Computed values

rock salt lanthanum monoselenide(001) slab [Fm3̄m], thickness t = 18.3 Å by DFT-PBE → DOS within ~0.2 eV of EF 0.590 states/eV per atom
rutile hafnium(IV) oxide(001) slab [P4₂/mnm], thickness t = 4.8 Å by HSE06@PBE → theoretical direct band gap 4.115 eV [experiment: bulk HfO2 (monoclinic, P21/c): smallest direct gap 5.61 eV (powder, 300 K, diffuse reflectance)]
T′-La2CuO4 [I4/mmm], (100) surface, 10.0 Å film by DFT-PBEsol (remark: doubtful: it includes the strain energy of another functional's geometry) → E_surf 1.2 J/m2
CuS2 [Pa-3], neutral S vacancy, 24-atom cell by DFT-PBE → DOS within ~0.4 eV of EF 0.536 states/eV per atom
HfZr4Se10 [R-3m], neutral Se vacancy (site 2 of 5), 45-atom cell by DFT-r2SCAN → DOS within ~0.4 eV of EF 0.311 states/eV per atom
TiGeO₄ [P2₁/c] by DFT-PBEsol → volume 10 Å³/atom
TiTaSi₄(010) slab [Amm2], thickness t = 5.3 Å by DFT-PBE → electron work function 4.7 eV
fluorite-type cobalt disilicide(111) slab, thickness t = 12.4 Å by optB86b-vdW → DOS within ~0.2 eV of EF 0.533 states/eV per atom
HfPtSe₄ [P3̄m1], tin at the platinum position, 1 of 4 replaced by r2SCAN+D3(BJ) (remark: doubtful: the average over energy may be far from the value at the Fermi level itself, and can even change the other way) → DOS within ~0.4 eV of EF 0.046 states/eV per atom
Al₂NP(112̄0) slab [P3m1], thickness t = 5.2 Å by DFT-HSE06 → theoretical band gap 2.3 eV
cubic BaZrO3 [Pm-3m], N substituting for O, 8.33% N by DFT-PBEsol → net μ_spin per cell 1 Bohr magnetons
PbSnO₂ [P2₁/m] by SevenNet-0 (machine-learned potential) (remark: doubtful: it includes the strain energy of another functional's geometry) → formation energy per atom -1.3 eV atom⁻¹
MgLa2TiO6 [P21/c] by DFT-PBEsol → volume 12 Å³/atom [experiment: volume 12.10 Å³/atom (diffraction)]
ordered PtGe₀.₅Si₀.₅ [Pm], aluminum at the silicon position (next to 2 Ge and 6 Pt), dopant: Al, 25% by DFT-PBE → DOS within ~0.4 eV of EF 0.246 states/eV per atom
ordered Al₀.₇₅Ga₀.₂₅N [Pm3̄m], neutral interstitial hydrogen, 32-atom host supercell, chemical potentials taken from the elemental phases by revPBE (remark: doubtful: it includes the strain energy of another functional's geometry) → E_form 4.5 eV
GeSi₂N₄(010) slab [P2₁/m], thickness t = 5.9 Å by DFT-PBE → electron affinity 4.4 eV
LaY3Ta2Nb2O16 [C2] by MACE-MPA-0 (machine-learned potential) → formation energy per atom -3.3 eV atom⁻¹
Cs3HF2 [Immm] by DFT-PBEsol → theoretical band gap 3.2 eV
B-ditantalum pentoxide, neutral oxygen vacancy (site 3 of 3), 28-atom supercell, Ta-rich conditions by MACE-MPA-0 (machine-learned potential) → E_form 1.4 eV
Pd₂Te₂SeS [Pm] by DFT-PBE → DOS within ~0.4 eV of EF 0.431 states/eV per atom
HfWO₄(100) slab [I4̄m2], thickness t = 4.0 Å by vdW-DF-cx (remark: doubtful: it includes the strain energy of another functional's geometry) → E_surf 1.1 J/m2
W₃MoSTe₇ [Pm], 2D form, number of layers: 1 by PBE+D3(BJ) → DOS within ~0.2 eV of EF 0.264 states/eV per atom
RuGeS [Pmn21] by HSE06@PBE → theoretical largest energy gap near the Fermi level 1.292 eV, theoretical energy separation between the highest filled and lowest empty states 1.292 eV
AgSn₂ [Fm3̄m], neutral tin interstitial, 24-atom supercell by DFT-PBE → DOS within ~0.4 eV of EF 0.434 states/eV per atom